Computed values

We ran HSE06 on a Rh$_{8}$Sn(1 0 0) slab (I4/mmm, No. 139) (8.1-Å-thick slab) and found that its calculated bandgap energy is 0.00 eV.

When a LuPtP(11$\bar{2}$0) slab (P$\bar{6}$m2, No. 187) (6.1-Å-thick slab) is calculated with r²SCAN+SOC, the calculated bandgap energy is 0.00 eV.

We ran HSEsol on Ni$_{2}$Rh$_{2}$Pd (Immm, No. 71) and found that its calculated bandgap energy is 0.00 eV.

When a KGdS$_{2}$(11$\bar{2}$0) slab (R$\bar{3}$m, No. 166) (8.1-Å-thick slab) is calculated with HSE06, the calculated bandgap energy is 3.23 eV. As measured, KGdS2 (R-3m) has a band gap of 3.76 eV (doped, band edge in photoluminescence excitation).

We ran LDA on a 2D slab of Li$_{2}$PdBr$_{6}$ (P$\bar{3}$1m, No. 162) (layer count 3) and found that its calculated bandgap energy is 1.18 eV.

When a Nb$_{2}$RuSi$_{2}$(1 0 0) slab (P4/mbm, No. 127) (12.1-Å-thick slab) is calculated with HISS, the calculated bandgap energy is 0.00 eV.

We ran r²SCAN on a (101)-oriented film of RuIrCu (about 10 Å thick, with nickel in place of the outermost copper) and found that its calculated bandgap energy is 0.00 eV.

When Cu2Ni2Zn4SiGe (P2/m) is calculated with AM05, the calculated bandgap energy is 0.00 eV.

When a Pd$_{2}$B(0 1 0) slab (Pnnm, No. 58) (12.7-Å-thick slab) is calculated with HSEsol, the calculated bandgap energy is 0.00 eV.

We ran r²SCAN on a 2D slab of Ga$_{2}$Se$_{3}$ (C2/m, No. 12) (layer count 2) and found that its calculated bandgap energy is 1.62 eV. Measurements on bulk Ga2Se3 (phase not stated) find a band gap of 1.9 eV.

We ran HSE06 on a MnFeAl$_{2}$(1 1 0) slab (Fm$\bar{3}$m, No. 225) (6.1-Å-thick slab) and found that its calculated bandgap energy is 0.00 eV.

When the (010) surface of Pd2AsTe (P21/c) (16.1 Å film) is calculated with HSE06, the calculated bandgap energy is 0.00 eV.